Computed values

LDA predicts that ordered CaIn0.5Ga0.5N in P4mm has a density of states within about 0.2 eV of the Fermi energy of 0.139 states/eV per atom.
r²SCAN gives In2N5Sc2Y in R3m a calculated E_g^dir of 1.541 eV.
rev-vdW-DF2+SOC predicts that C15 Cr2Ta has a density of states within about 0.2 eV of the Fermi energy of 1.074 states/eV per atom.
r²SCAN gives Al5As4InP2 in P3m1 (-1% uniaxial strain along [1-100]) a volume of 23 A^3/atom.
PET-OMat-S (machine-learned potential) predicts that Co7Ru5 in P3m1 has an enthalpy of formation of 0.1 eV atom⁻¹.
DD-RSH-CAM+SOC gives GeO2 in C2/m (-0.5% uniaxial strain along [001]) a calculated E_g^dir of 9.453 eV. As measured, unstrained GeO2 (rutile, P42/mnm) has a band gap of 4.68 eV (10 K, optical absorption).
WC gives AlFeGe in I4mm (remark: doubtful: it includes the strain energy of another functional's geometry) a total energy with respect to the P4/nmm structure of 74.77 meV atom⁻¹.
LDA gives CuSc6SeTe in P-62c (remark: doubtful: it includes the strain energy of another functional's geometry) a ΔE relative to the P-6 configuration of 6.891 meV atom⁻¹.